DFT results

With DFT-PBEsol, we obtain for Sc3GaAl3N7 [R3m] (-1% uniaxial strain along [1-100]) (remark: doubtful) an electron effective mass m* of 0.43 mₑ. Calculations on ordered In0.6Al0.4P0.6Sb0.4 [Imm2] with TM yield a mean atomic volume of 26.5 Å^3/atom. Calculations on Pt7Rh2 [Fmmm] with PBEsol+SOC yield an average DOS within approximately ±0.2 eV of the Fermi level of 1.750 states/eV per atom. Calculations on InFe2Ti [P4/mmm] with WC yield a net magnetic moment μ of 0.78 Bohr magnetons per atom. With DFT-r2SCAN, we obtain for perovskite InBiO3 [Pna21] (+0.75% biaxial strain in the (100) plane) a cell parameter a of 5.936 Å, a length of lattice vector b of 5.680 Å, a lattice parameter c of 8.479 Å, a mass density of 8.639 g/cm^3, a mean distance to the closest neighbouring atom of 2.162 Å and a shortest bond length from O to its first coordination sphere of 2.146 Å. In the lab, InBiO3 (Pna21) shows a = 5.955, b = 5.602, c = 8.386 Å (diffraction, on the paper's own axes). With BEEF-vdW, we obtain for ordered Hf1.5Zr0.5InC [P-6m2] (remark: doubtful: it includes the strain energy of another functional's geometry) an energy difference ΔE with respect to the P3m1 ordered configuration of 0.091 meV atom⁻¹. Calculations on PtCoCd2N [P4/mmm] with HSEsol yield a mean atomic volume of 14.6 Å^3/atom. Calculations on Pb3Ir2RuSc3 [P-62m] with PET-OMAD-S (machine-learned potential) yield a frequency of the lowest Γ-point optical mode (negative values denote imaginary frequencies) of 56.48 cm^-1. With PET-OMat-S+D3(BJ) (machine-learned potential), we obtain for ordered YSc0.5Ga0.5N2 [C2/m] a VRH shear modulus G of 91.46 GPa, a Young's modulus (Voigt–Reuss–Hill average) of 233.7 GPa, a Poisson's ratio (Hill) of 0.277, a longitudinal acoustic velocity (polycrystalline average) of 7.151 km s⁻¹, a speed of sound (shear waves, polycrystal) of 3.969 km s⁻¹ and a Debye temperature (elastic) of 567.7 K. With DFT (LDA), we obtain for Ag2Te [Cmcm] (remark: doubtful: it relaxed to a cell whose proportions differ from the given one's by over 8%) a K_0 of 43 GPa. In the lab, Ag2Te (monoclinic beta-Ag2Te, P21/c) shows a bulk modulus of 66.48 GPa (powder, 300 K, high-pressure XRD). Calculations on AlCd3Pt4 [I4/mmm] with HSE12s yield a calculated E_gap of 0.00 eV. Calculations on Al3B2P5 [I-4m2] (on the lattice of Al3B2As5) with DFT-PBEsol yield a calculated direct gap E_g,dir of 0.723 eV. With GLLB-SC, we obtain for TaLi7O6 [R3] (+1% biaxial strain in the (10-10) plane, other dimensions held) an orientationally averaged effective hole mass (harmonic average) of 1.512 mₑ. With PET-OMat-S (machine-learned potential), we obtain for Pd8Ru [I4/mmm] a K_0 of 150 GPa. Calculations on PdFe [Pm-3m] with vdW-DF-cx (remark: not the ground state) yield a net magnetic moment μ of 1.68 Bohr magnetons per atom. In experiments on Fe0.5Pd0.5 (alloy, Fm-3m), the saturation moment per atom is 1.586 μB. Calculations on Pt5Pd [C2/m] (at 2.5 GPa) with SG4 yield a mean atomic volume of 14.7 Å^3/atom.